C₂₁H₃₀AgF₆Sb [R3] was studied in r²SCAN+rVV10, where its volume equals 8.7 Å³ per atom. Within r²SCAN+rVV10, SiBr3 [C2/m] is found to have a volume of 33.0 Å³ per atom. Experimentally, it has a volume of 33.76 Å³/atom (173 K, diffraction). C₁₄H₁₂ClNO₃ [P1̄] was studied in r²SCAN+rVV10, where its volume equals 9.5 Å³ per atom. Au₁₀BaBi [Pmmm] was studied in r2SCAN, where its volume equals 21.5 Å³ per atom. Na₄Np₃PuTe₈ [R3̄m] was studied in r²SCAN+rVV10, where its volume equals 32.6 Å³ per atom. FeMnRh₆ [P4/mmm] was studied in r2SCAN, where its volume equals 13.6 Å³ per atom. Within r²SCAN+rVV10, C₁₁H₁₅NO₄ [P2₁] is found to have a volume of 8.6 Å³ per atom. Ti2Sn [I4/mmm] was studied in r2SCAN, where its volume equals 18.4 Å³ per atom. In experiments on Ti2Sn (P63/mmc), the volume is 17.81 Å³/atom (diffraction).